1. ordered HfRu2Sn0.5Ge0.5 [R-3m]: r²SCAN volume 15.7 Å³/atom
2. BeLiP [R3m]: r2SCAN+rVV10 volume 12.5 Å³/atom [measured: BeLiP (P4/nmm): volume 13.15 Å³/atom (diffraction)]
3. ZnI2Cl [C2]: r2SCANh volume 38.1 Å³/atom
4. ditantalum nitride (Ta2N) [P4_2/mnm]: r²SCAN volume 13.5 Å³/atom
5. LuNbO3 [P21]: r2SCAN+rVV10 volume 12.2 Å³/atom
6. FeLaF6 [R-3]: r2SCAN+U volume 11.9 Å³/atom
7. Be3CdSe4 [Pmn2_1]: r2SCAN+rVV10 volume 19.4 Å³/atom
8. Cs2NdReN4 [Pmn21]: r²SCAN volume 22.4 Å³/atom
9. gamma-germanium telluride [Pnma]: r2SCAN+rVV10 volume 26.7 Å³/atom [measured: GeTe (Fm-3m): volume 27.27 Å³/atom (diffraction)]
10. HgSe7 [P3_121]: r2SCAN+rVV10 volume 26.6 Å³/atom
11. Li8TaNb7O24 [R3]: HSE06 volume 10.5 Å³/atom
12. Ti2NbWC4 [I-4m2]: r²SCAN volume 10.4 Å³/atom